At the r²SCAN+U level, Na₂Co₃Al₂O₉ (C2/m) shows an E_form of -1.96 eV/atom. At the r²SCAN level, Cs₂NaRuF₆ (Fm3̄m) (remark: the magnetic order is undecided) shows a maximum on-site magnetic moment of 0.64 μB, a J_s of 0.00 T and a FM stabilisation energy against the most favourable competing order of 0.0 meV per magnetic atom. According to GGA-PBE, YBCO (Ba2YCu3O7) has an E_form of -1.81 eV/atom. Experimentally, Ba2YCu3O7 (Pmmm) has a formation enthalpy of -2660 kJ/mol (solution calorimetry). At the r²SCAN level, Ti₂Mn₃Ga (C2/m) shows an incompressibility of 91 GPa.